Compound, Space group, Case, Functional, Mean atomic volume [Å³ per atom], experiment
Co₄Rh₂Sn₃Ti₃, I4/mmm, -, r2SCAN, 14.6, -
magnesium indium selenide, C2/m, -, r²SCAN+rVV10, 27.3, -
O₆TiV₃, R3, -, r²SCAN+U, 10.3, -
AsNaSe₂, C2/c, -, r2SCAN, 25.7, "AsNaSe2 (Pc): volume = 25.47 Å³/atom (100 K, diffraction)"
AgAuSe₃, C2/c, spin-unpolarized, r²SCAN+rVV10, 24.2, -
HfNNaO, R3m, -, r2SCAN, 12.5, -
Cs3NiSiO5, P21, -, r²SCAN+U, 20.8, -
CaF₂·5H₂O, P1, -, r2SCAN, 9.0, -
CdF₅Ni, C2/c, -, r²SCAN+U, 13.2, -
InTaF6, R-3, -, r2SCAN, 19.1, -
Cr₃Li₃Mg₂O₈, F222, -, PBEsol, 8.6, -
KMnP, P4/nmm, -, r2SCAN, 22.8, volume = 23.36 Å³/atom (diffraction)
lithium hexafluoroarsenate(V), Fm-3m, -, PBE, 14.2, -
AsMn₇O₁₂, F-43m, -, r2SCAN, 10.9, -
BrCoI, I4₁22, -, r²SCAN+U+rVV10, 34.3, -
spinel dicobalt titanate, Fd-3m, -, r²SCAN+U+rVV10, 10.7, -